Computed values

- Hg₂S₃Zn in Cmc2₁, #36, (100) surface, t_film = 18.1 Å: HISS calculated electronic band gap 2.10 eV
- Ga₄GeSb₂Te in I4̄2m, #121, (100) surface, t_film = 15.1 Å: HISS calculated electronic band gap 0.87 eV
- FeGaPt₃ in C2/c, #15, (001) surface, t_film = 6.6 Å: r²SCAN calculated electronic band gap 0.00 eV
- CaAuGa in C2/m, (100) surface, 7.7 Å film: PBEsol calculated electronic band gap 0.00 eV
- Ca₃Ge₄Zn₂ in C2/m, #12, (110) surface, t_film = 11.7 Å: HSEsol calculated electronic band gap 0.00 eV
- Hf₅S₆Se₄ in C2/m, #12, ultrathin sheet, layer count 2: r2SCAN+D3(BJ) calculated electronic band gap 1.19 eV [experimental value: bulk HfS1.2Se0.8 (alloy, CdI2-type layered hexagonal, P-3m1): band gap 1.66 eV (300 K, optical absorption)]
- AgRhTe₄ in P2/m, #10: r2SCAN+SOC calculated electronic band gap 0.00 eV
- Ag₄In in R3̄m, #166, (101̄1) surface, t_film = 10.3 Å: HSE06 calculated electronic band gap 0.00 eV
- AlAs₅In₄ in I4̄, #82, (100) surface, t_film = 9.5 Å: N12-SX calculated electronic band gap 1.40 eV
- AuOP₂Y₂ in C2/m, #12, (110) surface, t_film = 7.7 Å: SG4 calculated electronic band gap 0.25 eV
- RuRhAl2 in P4/mmm: BLYP calculated electronic band gap 0.00 eV
- Ag₂GaPdY₄ in R3̄m, #166, (101̄0) surface, t_film = 7.2 Å: HSE06 calculated electronic band gap 0.00 eV
- MnSiSr, (100) slab, roughly 10 angstroms thick, using the ordered phase's crystallographic axes, outermost strontium atoms replaced by lanthanum: HSE12 calculated electronic band gap 0.00 eV
- NbSbZr in Pnma, #62: mBEEF calculated electronic band gap 0.00 eV
- GeZr₂ in P4/nmm, #129, (100) surface, t_film = 9.8 Å: HSE06 calculated electronic band gap 0.00 eV
- Cu₄GeLa₂Sb₃ in P4̄m2, #115: LDA calculated electronic band gap 0.00 eV
- AsPSr₂Zn in P2₁/m, #11, (100) surface, t_film = 21.1 Å: HSE06 calculated electronic band gap 1.10 eV
- AlGeTe₃ in P3̄1m, #162: HISS calculated electronic band gap 1.93 eV
- Co₁₂Cu₃Pd in P6̄m2, #187: r²SCAN calculated electronic band gap 0.00 eV
- ruthenium diboride in Pmmn, #59, (100) surface, t_film = 5.7 Å: r2SCAN+rVV10 calculated electronic band gap 0.00 eV [experimental value: bulk RuB2 (orthorhombic layered, puckered boron honeycomb, Pmmn): band gap 0 eV (metallic, no gap)]
- CaPt₅Y₄, (101) slab, thickness ≈ 10 Å, indexed as {510} in the underlying cubic cell, Ni substituted for the outermost Pt: HSE06 calculated electronic band gap 0.00 eV
- KNaCd2BiSb in Cm: HSE06 calculated electronic band gap 0.00 eV
- BrCl₂CsHg in P2₁/m, #11: HSE12 calculated electronic band gap 4.25 eV
- AuPd₂Y₂ in P4/mbm, #127, (100) surface, t_film = 7.4 Å: HSE06 calculated electronic band gap 0.00 eV
- L12 VNi3 in Pm-3m: PBEsol+DMFT calculated electronic band gap 0.00 eV
- Mo4Co3 in P6/mmm: HISS calculated electronic band gap 0.00 eV
- La3Pt4Ge2 in C2/m, (010) surface, 6.5 Å film: HSE06 calculated electronic band gap 0.00 eV
- BaH₄Ti in R3̄m, #166: r²SCAN calculated electronic band gap 0.00 eV
- CuRh₂Ti₂Zn in C2/m, #12: PBEsol calculated electronic band gap 0.00 eV
- Zr8NO2 in P-3m1, (10-10) surface, 17.5 Å film: PBEsol calculated electronic band gap 0.00 eV
- BaO₃Pd in P6₃mc, #186, (112̄0) surface, t_film = 5.7 Å: r²SCAN calculated electronic band gap 1.69 eV
- CuGe₄Zr₂ in Cmcm, #63: SG4 calculated electronic band gap 0.00 eV